First-principles data

Task: estimate the r2SCAN result for AlIr<sub>3</sub> (Imm2, no. 44).
Answer: net magnetization 0.00 μB per atom

Q: What does r2SCAN give for Ni<sub>6</sub>Si<sub>2</sub>B (P-62m, no. 189)?
A: The bulk modulus is 235 GPa.

Q: What does r²SCAN+rVV10 give for a neutral Bi vacancy in AuBiSb (C2)?
A: The net moment change per monovacancy (ΔM<sub>vac</sub>) is 0.00 μ_B.

Q: What does r²SCAN+rVV10 give for trechmannite (AgAsS<sub>2</sub>)?
A: The average volume per atom is 21.2 Å³ per atom.
Experimentally, it has a volume of 21.44 Å³/atom (diffraction).